Simulation summary

According to PBEsol, Sc2FeBiO6 [R3] has a V/N of 12.2 A^3/atom.
According to r2SCAN, thorium dodecaboride [Fm-3m, No. 225] (at 2.5 gigapascals) has a V/N of 8.3 A^3/atom.
At the PBE level, silicon(IV) oxide [P3_121, No. 152] shows a V/N of 13.4 A^3/atom. As measured, it has a volume of 12.56 Å³/atom (diffraction).
According to MACE-MPA-0 (machine-learned potential), MoCo2Al [Fm-3m, No. 225] has a V/N of 12.5 A^3/atom.
At the MACE-MPA-0+D3(BJ) (machine-learned potential) level, Cd3SeTe2 [I-4m2, No. 119] (at 4.5 gigapascals) shows a V/N of 30.1 A^3/atom.
At the PET-MAD-S 1.6 (machine-learned potential) level, hexagonal diamond elemental silicon shows a V/N of 20.2 A^3/atom. When Si (Fd-3m) is measured, the volume is 20.02 Å³/atom (298 K, diffraction).
According to r2SCAN, Pb3Zn2SeTe4 [C2/m, No. 12] (+0.8% axial strain in the [100] direction) has a V/N of 32.4 A^3/atom.
According to LAK, NaHgAs [P4/nmm] has a V/N of 25.4 A^3/atom.
According to PBEsol, trigonal tellurium [P3_121, No. 152] has a V/N of 32.0 A^3/atom. Experiment gives it a volume of 34.00 Å³/atom (diffraction).
At the PBEsol level, ZrMoSiGe [Pmmm, No. 47] (at 6 gigapascals) shows a V/N of 15.6 A^3/atom.
At the PBE level, W6ZnSiSe6 [P-6, No. 174] (+2.25% axial strain in the [0001] direction) shows a V/N of 19.7 A^3/atom.
At the PBE level, AlTaO4 [C2/m] (-3.6% biaxial strain in the (001) plane) shows a V/N of 11.4 A^3/atom. Experiment gives unstrained AlTaO4 (C2/m) a volume of 11.73 Å³/atom (diffraction).
At the rev-vdW-DF2 level, In3AlB2N6 [Cm, No. 8] shows a V/N of 12.1 A^3/atom.
At the MACE-MPA-0 (machine-learned potential) level, Al2HgSn [Cm, No. 8] (remark: doubtful) shows a V/N of 22.0 A^3/atom.
According to RPBE, B2 NbRu has a V/N of 16.2 A^3/atom. Measurements on it find a volume of 16.14 Å³/atom (diffraction).
At the PBE level, Ti3CoPd2Ge3 [Amm2, No. 38] (+0.5% axial strain in the [100] direction) shows a V/N of 15.2 A^3/atom.